PbCu₂O₃ (Pmmn, No. 59) | MACE-MPA-0 (machine-learned potential) (remark: doubtful: it relaxed to a cell whose proportions differ from the given one's by over 8%) | mean atomic volume: 15.7 Å3/atom
ZnInGaSe₂Te₂ (C2, No. 5) | DFT (r2SCAN) | mean atomic volume: 29.3 Å3/atom
SrBiFeZrO₆ (R3, No. 146) | hybrid DFT (HSE06) (remark: not the ground state) | mean atomic volume: 13.3 Å3/atom
Rb₂NaTa₃O₉ (P-3m1, No. 164) | DFT (PBEsol) | mean atomic volume: 12.8 Å3/atom
ordered Cd₂Sn₀.₅Si₀.₅O₄ (P3m1, No. 156) | optPBE-vdW | mean atomic volume: 14.8 Å3/atom
K2Cd2STeSe (Cm), +0.75% biaxial strain in the (001) plane | DFT (PBEsol) | mean atomic volume: 31.1 Å3/atom
Pb₂ZnO₂Cl₂ (C2/m, No. 12) | rev-vdW-DF2 | mean atomic volume: 20.2 Å3/atom
C₁₀H₆Cl₂N₂S₂ (P-1, No. 2) | HSE06+D3 | mean atomic volume: 13.0 Å3/atom; vs experiment: volume 12.72 Å³/atom (153 K, diffraction)
CH5NO2 (Pc) | MACE-MPA-0+D3(BJ) (machine-learned potential) | mean atomic volume: 9.0 Å3/atom
Ir₃Ag₂Cu₂ (I4mm, No. 107) | DFT (PBEsol) | mean atomic volume: 14.1 Å3/atom
ordered Ba₀.₅Sr₁.₅Cd₂Bi₂S (Amm2, No. 38) | PET-OMAD-S (machine-learned potential) | mean atomic volume: 31.0 Å3/atom
PbZnSe₂ (Pmmn, No. 59) | DFT-LDA | mean atomic volume: 25.1 Å3/atom
UCoGa₅ (P4/mmm, No. 123), +2% uniaxial deformation along [001] | r²SCAN+SOC | mean atomic volume: 16.9 Å3/atom; vs experiment: unstrained UCoGa5 (P4/mmm): volume 17.21 Å³/atom (diffraction)
Rb₃TaCO₈ (Cm, No. 8) | DFT (PBEsol) | mean atomic volume: 17.2 Å3/atom
Fe₂Pd₃Pt₃ (Fmmm, No. 69) | EAM (force field) | mean atomic volume: 13.8 Å3/atom
C₂P₂O₆S₂ (C2/c, No. 15), under an applied pressure of 6 GPa | rVV10 | mean atomic volume: 12.7 Å3/atom
ordered Mg₀.₅Cd₀.₂₅Zn₀.₂₅S (P3m1, No. 156), (0001) biaxial strain, ε = -1.2% | DFT (PBEsol) | mean atomic volume: 21.9 Å3/atom
VMoSiC₃ (P3m1, No. 156) | mBEEF | mean atomic volume: 11.4 Å3/atom
WNiP (P-62m, No. 189), -2.4% uniaxial deformation along [0001] | DFT (PBEsol) | mean atomic volume: 12.0 Å3/atom
CaScAg₂Ge₂ (P-3m1, No. 164) | DFT (PBEsol) | mean atomic volume: 19.9 Å3/atom
TaNb₂MoW₁₂ (Fmmm, No. 69), under an applied pressure of 4 GPa | DFT (PBEsol) | mean atomic volume: 15.7 Å3/atom
ordered Cd₀.₃₇₅Hg₀.₂₅Zn₀.₃₇₅S (P3m1, No. 156) | PET-MAD-S 1.6+D3(BJ) (machine-learned potential) | mean atomic volume: 22.9 Å3/atom
Ag₂CuAl₂ (I4/mmm, No. 139) | SevenNet-0 (machine-learned potential) | mean atomic volume: 15.8 Å3/atom
ordered Cd₂Se₀.₅S₀.₅Po (Fmm2, No. 42) | DFT (PBEsol) | mean atomic volume: 31.5 Å3/atom